First-principles data

formula, theory, volume per atom [Å³ per atom], experimental value
tetragonal Mn₂B, HSE06+D3, 10.9, volume 9.29 Å³/atom (diffraction)